Simulation summary

Crystal & Symmetry & Case & Method & Remark & Result & measured \\
\hline
monoclinic InB15As8P8 (20-3) & C2, No. 5 & - & DFT (r2SCAN) & - & surface formation energy 1.40 J m⁻² & - \\
lautite (CuAsS) & Pnma, No. 62 & - & the RPA on formation and cohesion (on r²SCAN's orbitals) & from grey As & formation energy E_f at the RPA level -0.24 eV/atom & formation enthalpy = -64.3 kJ/mol (at 298 K, by electromotive force measurements) \\
Fe3Pd2 & I4/mmm & (101) surface & DFT (r2SCAN) & - & work function φ 4.26 eV & - \\
monoclinic CrTiSe4 & P2/m, No. 10 & - & DFT (r2SCAN) & - & net spin moment 0.40 μB/atom & - \\
orthorhombic HfTa2C2 (010) & Immm, No. 71 & - & DFT (PBEsol) & - & surface formation energy 2.45 J m⁻² & - \\
orthorhombic Sr2CuZn2 & Cmcm, No. 63 & - & r²SCAN+rVV10 & - & calculated band-gap energy 0.00 eV & - \\
monoclinic Na2Zn2Se3 & C2/c, No. 15 & - & DFT (r2SCAN) & - & r2SCAN-calculated ε_inf 5.05 & - \\
orthorhombic K2MnO4 (potassium manganate(VI)) & Pnma, No. 62 & - & DFT (r2SCAN) & - & G 14 GPa; tensile modulus 36 GPa & - \\
triclinic Au2WO4 & P-1, No. 2 & - & DFT (r2SCAN) & - & compression modulus 58 GPa & - \\
orthorhombic Ca2Ni3Si5 (121) & Ibam, No. 72 & spin polarisation off & DFT (r2SCAN) & - & work function φ 3.00 eV & - \\
half-Heusler ScPtSb (210) & F-43m, No. 216 & - & DFT (r2SCAN) & - & surface formation energy 1.46 J m⁻² & - \\
trigonal In3Te4 & P-3m1, No. 164 & - & rev-vdW-DF2 & - & E_form -0.22 eV/atom & - \\